PBE predicts that post-perovskite calcium iridate (under an applied pressure of 4 GPa) has an atomic volume of 11.4 Å^3/atom. When CaIrO3 (Cmcm) at ambient pressure is measured, the volume is 11.34 Å³/atom (diffraction).